1. Cs4BeSb2 in R-3m: DFT (PBEsol) (remark: without LO-TO splitting) highest phonon wavenumber at q = 0 (without LO–TO splitting) 703 cm-1
2. Ta3W4Mo in Pmm2: PET-OMAD-S (machine-learned potential) K_0 250 GPa
3. TaNb3C2Se4 in Cm: rVV10 K_0 67 GPa
4. NiAs-type AlAs in P6_3/mmc, (0001) in-plane biaxial strain of +2.4%: DFT (r2SCAN) a 3.851 Å, lattice parameter c 5.833 Å, density 4.517 g/cm³, average distance from each atom to its closest neighbor 2.659 Å, shortest Al–neighbor distance in the first coordination shell 2.659 Å, maximum distance from Al to its first-shell neighbors 2.659 Å; vs experimental value: unstrained AlAs (cubic, F-43m): density = 3.76 g/cm³ (300 K)
5. Ge3Si5 in R3m, on the lattice of Sn3Si5: hybrid DFT (HSE06) calculated band-gap energy 0.8 eV
6. PrAlO3 in R-3c: PBEsol+U (remark: doubtful: the run may have ended in a false, metastable or unconverged electronic or spin state) mean atomic volume 11 A^3/atom; vs experimental value: volume = 10.78 Å³/atom (diffraction)
7. SrRh2B2N in I4/mmm: SevenNet-0 (machine-learned potential) isotropic shear modulus μ (Hill approximation) 38.11 GPa, Young's modulus E in the Hill approximation 107.2 GPa, elastic stiffness coefficient c11 211.4 GPa, elastic stiffness coefficient c12 195.7 GPa, elastic stiffness coefficient c13 153.1 GPa, elastic stiffness coefficient c33 291.7 GPa
8. Mg2Ge4Te2SSe3 in Cm: DFT (LDA) (remark: doubtful: it includes the strain energy of another functional's geometry) E_f -0.5 eV/atom